First-principles data

ScIn2AlN4 (space group Pmm2); r2SCAN; V/N: 11 Å^3/atom
h-WO3 (space group P6/mmm); PBEsol; V/N: 15 Å^3/atom; vs experimental value: volume = 14.99 Å³/atom (diffraction)